DFT results

Within the bands' velocities (r2SCAN, with PBEsol's spin-orbit correction), GaHf3C in Cmcm, No. 63 is found to have a bare plasma frequency from the r2SCAN functional, after any correction for spin-orbit effects of 4.18 eV.

Within r2SCAN+rVV10, Mg4Se3S in Pmm2, No. 25 is found to have a total magnetic moment per atom of 0.00 μ_B/atom.

Within r2SCAN, Reuss's bound at 300 K, Sc3AsTe2 in C2/m, No. 12 is found to have a bulk modulus in the Reuss approximation at T = 300 K from the r2SCAN meta-GGA of 68.3 GPa.

chalcopyrite zinc germanium phosphide in I-42d, No. 122 was studied in r2SCAN, where its κ_L along the highest-κ direction at 300 K (r2SCAN, BTE) equals 41.69 W/(m K).

Within r2SCAN, Sr3Mg6In5 in Immm is found to have a relative spread of the superconducting gap over the Fermi surface (r2SCAN, with any SOC correction) of 40 %, a London magnetic penetration depth of the defect-free crystal (r2SCAN plus any SOC correction) of 72 nm, a coherence length ξ of the defect-free superconductor from r2SCAN, with any correction for spin-orbit interaction of 312 nm, an electron–phonon coupling constant times mean square phonon energy (r2SCAN, including any spin–orbit correction) of 112 meV², a r2SCAN logarithmically averaged phonon energy ħω_log, with the spin-orbit coupling correction if any of 9.9 meV and a depairing current density J_d of the defect-free crystal of 6.2 MA/cm².

Pt7Sb in Fm-3m was studied in r2SCAN, where its hyperbolic bandwidth equals 0.00 eV, its CIE 1976 a,b chroma equals 6, its CIELAB L* equals 83, its CIELAB a* equals -4, its b* (yellowness/blueness) equals 4 and its smallest eigenvalue of the plasma frequency tensor equals 3.75 eV.

Within HSE06, La2CN3Cl in Cmmm, No. 65 is found to have a calculated E_g of 2.74 eV.

Within G0W0 from r2SCAN, NaCl-type gallium telluride is found to have a G0W0 electron lifetime at 2 eV of 12.3 fs, an electron inelastic mean free path λ at 2 eV in the G0W0 approximation of 8.6 nm, an electron inelastic mean free path λ at 5 eV in the G0W0 approximation of 3.3 nm, a G0W0 hole lifetime at 2 eV of 9.9 fs and an inelastic scattering length of holes at 2 eV in the G0W0 approximation of 9.0 nm.

Within r2SCAN, Dy2Fe14Al3 in R3m is found to have a cell volume per atom of 14.1 Å³ per atom.

Within r2SCAN, Ni7As in Fm-3m, No. 225 is found to have a bulk modulus B_0 of 206 GPa.

Ca3Sn2O7 in Cmc21 was studied in r2SCAN, where its κ_L along the highest-κ direction at 300 K (r2SCAN, BTE) equals 5.30 W/(m K).

Within r2SCAN+rVV10, Hg3SbI2Cl in Pm, No. 6 is found to have a total magnetic moment per atom of 0.00 μ_B/atom.

RhGeS in P21/c was studied in QSGW, where its calculated E_g equals 0.26 eV.

Within r2SCAN, SrMg5O6 in C2/m is found to have a κ_L along the highest-κ direction at 300 K (r2SCAN, BTE) of 4.43 W/(m K).

MgZn3Te4 in I-42m was studied in G0W0 from r2SCAN (with r2SCAN's spin-orbit coupling added), where its calculated direct QP gap (G₀W₀+SOC) equals 2.57 eV and its calculated G₀W₀+SOC gap difference E_g(direct) − E_g(fundamental) equals 0.00 eV.

YInO3 (yttrium indium oxide) in Pnma, No. 62 was studied in r2SCAN+rVV10, where its E_f equals -2.88 eV atom⁻¹.

Within HSE06, ilmenite CdTiO3 in R-3 is found to have an electronic part of the relative permittivity (ε_el) of 4.73, a lowest Γ-point optical vibrational wavenumber of 112 cm^-1 and a frequency of the highest optical mode at the Γ point (LO–TO splitting included) of 761 cm^-1.

Within r2SCAN+U, CrUO4 (chromium uranate) in Pbcn, No. 60 is found to have a cell volume per atom of 12.2 Å³ per atom. In experiments on CrUO4 (Pbcn), the volume is 12.09 Å³/atom (diffraction).

Within the Bethe-Salpeter equation for an X-ray absorption spectrum (on r2SCAN's bands), BaSi6N8 in Imm2, No. 44 (remark: at one of N's 3 sites) is found to have a BSE absorption cross-section at the first N K-edge peak of 2.24 Mb.

Ga2MoTi3 in P-3m1, No. 164 was studied in PBEsol, where its cell volume per atom equals 15.2 Å³ per atom.

Within PBEsol, TiGeO4 in Cmmm (temperature: 300, grain: 20) is found to have a largest principal value of the PBEsol BTE lattice thermal conductivity tensor at 300 K of 24.64 W/(m K), an orientation-averaged κ_ph at 300 K with all elements monoisotopic, from PBEsol Boltzmann transport of 16.97 W/(m K), a proportion of heat-carrying phonon scattering caused by 4-phonon interactions at 300 K (Peierls-Boltzmann equation, DFT-PBEsol) of 7.3 %, a Λ_50 (PBEsol phonon BTE, 300 K) of 20.4 nm, an a-axis lattice thermal conductivity at 300 K (BTE, PBEsol) of 10.82 W/(m K) and a lattice thermal conductivity along the b axis at 300 K from the Boltzmann transport equation with PBEsol of 14.70 W/(m K).

Sn2Be2As3P in C2, No. 5 was studied in Boltzmann equation in r2SCAN, where its relative coherence contribution to the lattice thermal conductivity at 300 K (BTE, r2SCAN) equals 0.12 %, its ratio of maximum to minimum directional lattice thermal conductivity at 300 K from the Boltzmann transport equation with the r2SCAN functional equals 1.10, its 300 K lattice thermal conductivity (LTC) in the lowest-κ direction from r2SCAN Boltzmann transport calculations equals 23.95 W/(m K), its mean fractional phonon linewidth ⟨Γ/ω⟩ at T = 300 K from r²SCAN equals 0.4 % and its Tr(κ_L)/3 at 300 K from DFT (r2SCAN) and the Boltzmann transport equation equals 25.52 W/(m K).

a (012)-oriented Sn3CuBa2 surface in Fmmm, No. 69 was studied in r2SCAN, where its WF equals 3.35 eV.

Zn2TeO5 in C2/c was studied in HSE06, where its calculated E_g equals 3.11 eV.